First-principles data

| formula | symmetry | expt. | theory | theoretical E_gap [eV] |
|---|---|---|---|---|
| CdZnSe2 | P3m1 | CdZnSe2 (alloy, F-43m): band gap = 2.1 eV (experimental value quoted from Adachi's 2009 compilation) | PBEsol | 0.63 |